{"formula": "Pt₂CuAl₂", "sg": "P4/mbm", "xc": "DFT-r2SCAN", "density of states N(E) averaged over approximately EF ± 0.4 eV [states/eV per atom]": 0.227}
{"formula": "La2CrO6", "sg": "C2/c", "case": "(001) surface, 12.0 Å film", "experiment": "bulk La2CrO6 (C2/c): band gap 2.39 eV (powder, diffuse reflectance absorption edge)", "xc": "BEEF-vdW", "calculated band gap [eV]": 1.93}